First-principles data

compound	symmetry	case	measured	theory	remark	result
Si-I	-	-	volume = 20.02 Å³/atom (diffraction)	PET-MAD-S 1.6 (machine-learned potential)	-	mean atomic volume 20.2 Å3/atom
Cs3YBr6	Fm-3m	-	-	GGA-PBEsol	-	effective mass of electrons 0.39 mₑ
Bi2S3	-	sheet	-	GGA-PBE	-	conduction band minimum below the vacuum level 5.37 eV
HfSn2Se6	-	sheet	-	PBE+SOC	-	conduction band minimum below the vacuum level 5.67 eV
Na3NbO8	I-42m	-	-	HSE06@PBE	-	calculated E_gap 5.12 eV
WMoO6	Amm2	biaxially strained by -2% in the (001) plane	-	GGA-PBEsol	-	E(ε) − E(0) 9.967 meV atom⁻¹; average in-plane stress (tensile positive) -5.700 GPa
alpha-CsCl	Pm-3m	biaxially strained by -1.5% in the (001) plane	unstrained CsCl (Pm-3m): electronic permittivity = 2.63 (290 K), refractive index = 1.651 (at 480.01 nm)	GGA-PBEsol	-	orientationally averaged electronic relative permittivity εr,∞ 3.020; n∞ (orientational average) 1.738; ne − no 0.004
In3P2As	P3m1	-	-	GGA-PBEsol	-	modulus of rigidity (Hill average) 30.36 GPa; Young's modulus (Voigt–Reuss–Hill average) 78.46 GPa; elastic stiffness c11 110.1 GPa; elastic stiffness c12 42.73 GPa; elastic stiffness c13 35.69 GPa; elastic stiffness c33 117.3 GPa
SiO2	P6422	-2.4% biaxial strain in the (11-20) plane	-	GGA-PBEsol	-	εzz (z normal to the (11-20) plane) 2.526 %
PbSe	Cmcm	-	PbSe (Fm-3m): hole mass = 0.34 m_e (weighted average)	rev-vdW-DF2	doubtful	mh* (harmonic average over directions) 0.170 mₑ
MgZnSSe	P3m1	biaxially strained by +2.4% in the (0001) plane	-	GGA-PBEsol	-	mh* (harmonic average over directions) 0.358 mₑ; E(ε) − E(0) 8.074 meV atom⁻¹; average in-plane stress (tensile positive) 2.403 GPa
InAlPAs	P3m1	-	-	HSE	-	calculated direct band gap 1.409 eV